Computed values

| Crystal | Symmetry | Case | Method | V/N [A^3/atom] | lab value |
|---|---|---|---|---|---|
| hexagonal WC | P-6m2, no. 187 | - | GGA-PBE | 11 | volume = 10.38 Å³/atom (diffraction) |
| Ti5C2N3 | R-3m | - | GGA-PBEsol | 10 | - |
| Zr3Mn3Ge2Si | P-62m, no. 189 | - | GGA-PBE | 16 | - |
| Ga2AlAs3 | Imm2, no. 44 | +2% strain applied along the [010] axis | PET-OMAD-S (machine-learned potential) | 23 | - |
| ZrMg | Pm-3m, no. 221 | - | PET-OMAD-S (machine-learned potential) | 21 | - |
| Ta2O5 | Cmmm, no. 65 | - | GGA-PBE | 14 | Ta2O5 (Pmmm): volume = 12.73 Å³/atom (diffraction) |
| NbAs | I41md, no. 109 | +3% strain applied along the [100] axis | GGA-PBEsol | 17 | unstrained NbAs (I41md): volume = 17.39 Å³/atom (diffraction) |
| CsCl-type HfRu | - | - | LAK | 17 | volume = 16.77 Å³/atom (diffraction) |
| PbIn2ZrO6 | R32, no. 155 | - | TPSS | 14 | - |
| TiPdSi2 | Pmmm | - | GGA-PBEsol | 14 | - |
| Ca2TiNbO6 | P4/mmm, no. 123 | - | r²SCAN | 12 | - |
| B3AlIn2N6 | P31m, no. 157 | - | GGA-PBEsol | 10 | - |